Computed values

## CrPt4Cu3 (I4/mmm)
r2SCAN results
volume: 14 Å³/atom

## hexagonal Ag6 Al3 La2 (P-62m)
r2SCAN results
volume: 22 Å³/atom

## rhombohedral potassium fluoroboratoberyllate (R-3c)
r2SCAN results
volume: 12 Å³/atom
experimental value: volume 11.75 Å³/atom (291 K, diffraction)

## orthorhombic Mo1 O15 Sr5 Ti4 (Cmmm)
r2SCAN+U results
volume: 12 Å³/atom

## cubic Cl6 Li1 Np1 Rb2 (Fm-3m)
r2SCAN+rVV10 results
volume: 28 Å³/atom

## La3Ag2Zn3 (Cmcm)
r2SCAN results
volume: 24 Å³/atom

## monoclinic Fe3 Mn9 Y1 (C2/m)
r2SCAN results
volume: 15 Å³/atom

## Ba2Ti13O22 (P21)
r2SCAN+U results
volume: 12 Å³/atom
experimental value: Ba2Ti13O22 (Cmce): volume 11.20 Å³/atom (diffraction)